orthorhombic gallium tantalate (space group Cmmm), +2% uniaxial strain along [100] by DFT-HSE06 -> calculated band gap 3.47 eV [experiment: unstrained GaTaO4 (P2/c): band gap = 4.61 eV (powder, diffuse reflectance)]
pyrite-type MgSe2 by DFT (LDA) -> volume per atom 21.5 A^3/atom
orthorhombic aluminum arsenate (space group Cmmm) by vdW-DF-cx -> CBM effective mass 0.31 m_0
orthorhombic SnZn4Se5 (space group Imm2), +1% biaxial strain in the (001) plane by DFT-r2SCAN -> first-shell Zn bond distance (max.) 2.611 angstrom, strain component in the direction normal to (001) -1.457 %